Formula  Space group  Case  Functional  Remark  Result  expt.
PbSnZn₂Te₄  P3m1  -  PET-MAD-S 1.6 (machine-learned potential)  -  lowest optical phonon frequency at Γ (imaginary shown as negative) -33.45 cm⁻¹  -
CdInGaGeN₄  I4̄  -3% uniaxial deformation along [100]  MS0  -  directionally averaged hole effective mass (harmonic mean) 0.319 m₀; strain energy 5.024 meV per atom; uniaxial normal stress (compression negative) -3.923 GPa  -
Ca₂Au₃Ga  R3̄m  fixed Ca₂Pd₃Ga cell  SevenNet-l3i5 (machine-learned potential)  -  bulk modulus 107 GPa  -
BaSrNH  Cm  under biaxial strain of -1% in the (010) plane  GGA-PBEsol  -  mean atomic volume 20.1 Å3/atom  -
Li2CuSbS4  Pc  +1% biaxial strain in the (001) plane  r²SCAN  -  cell length a 6.437 Å; b 6.759 Å; c-axis lattice parameter 10.09 Å; density ρ 3.205 g/cm^3; avg. NN distance rNN 2.343 Å; minimum distance from S to its nearest neighbors 2.288 Å  -
SrZn₄Ge₃  P4/mmm  -  r2SCAN+D3(BJ)  -  mean density of states in a window of roughly ±0.2 eV centred on EF 0.199 states/eV per atom  -
C6H2F4O2  P21/c  -  PET-MAD-S 1.6+D3(BJ) (machine-learned potential)  -  lowest optical phonon frequency at Γ (imaginary shown as negative) 35.21 cm⁻¹  -
Fe₃CuPtNi₇  Pmmm  -  PBEsol+DMFT  -  largest local d moment surviving at long times in the paramagnet 2.642 μB; maximum instantaneous local moment of a d shell 2.828 μB  -
ordered BaAl₀.₅Ga₀.₅SnH  P3m1  +2.25% uniaxial deformation along [0001]  r²SCAN  -  cell length a 4.564 Å; c-axis lattice parameter 21.94 Å; density ρ 5.125 g/cm^3; avg. NN distance rNN 2.216 Å; minimum distance from Sn to its nearest neighbors 2.703 Å; longest Sn–neighbour distance in the first coordination sphere 2.722 Å  -
C8H4As2  P21/c  -  HSE06+D3  -  minimum distance from H to its nearest neighbors 1.082 Å; longest H–neighbour distance in the first coordination sphere 1.083 Å  -
Fe₃NiSi₄  R3  external pressure of 2.5 GPa  LAK  -  net magnetization 0.28 μB/atom  -
SnClI  Pnma  +1% uniaxial deformation along [010]  rev-vdW-DF2  -  strain energy 0.233 meV per atom; uniaxial normal stress (compression negative) 0.245 GPa  -
Li₂CdSi  Fm3̄m  -  r²SCAN  -  mean density of states in a window of roughly ±0.2 eV centred on EF 0.323 states/eV per atom; average Fermi velocity 8.092 10⁵ m/s; G_Hill 17.56 GPa; E_VRH 46.61 GPa; elastic stiffness c11 46.44 GPa; elastic stiffness c12 44.07 GPa  -
Ca₂Ni₃CuSnSi  P3m1  -  LDA  -  mean density of states in a window of roughly ±0.2 eV centred on EF 0.525 states/eV per atom  -
Ta₅Mo  Cmmm  external pressure of 16 GPa  SevenNet-0 (machine-learned potential)  -  mean atomic volume 16.7 Å3/atom  -
cubic GeSe  -  -  LDA  -  formation enthalpy -0.25 eV/atom  GeSe (Pnma): formation enthalpy = -0.26066 eV/atom (298.15 K)
Gd₆UO₁₂  R3̄  -  PBEsol+SOC  -  net magnetization 2.20 μB/atom  -
Ba₂ULi₂S₅  C2/m  -  r²SCAN  doubtful  directionally averaged hole effective mass (harmonic mean) 1.825 m₀  -
C₆H₃F₅O₃Se  P1̄  external pressure of 1.5 GPa  optPBE-vdW  -  mean atomic volume 10.7 Å3/atom  -
Nb2MoGe2Si4  C2  at 6 GPa  N12  -  calculated E_gap 0.00 eV  -
Co₃RuNi₄Si₄  P1̄  under biaxial strain of +2% in the (100) plane  optB88-vdW  -  calculated E_gap 0.00 eV  -
Ca₇Bi₃O₂  I4/mmm  under biaxial strain of +0.8% in the (001) plane  HSE  -  calculated E_gap 0.00 eV  -
AlGaP2Te4Se4  P1  +1% uniaxial strain along [100]  GGA-PBEsol  -  CBM effective mass 0.64 m₀  -
UCoGa  P6̄2m  -  r²SCAN  doubtful  net magnetization 0.54 μB/atom  saturation moment per atom = 0.1867 μB (1.8 K, spontaneous magnetisation along c)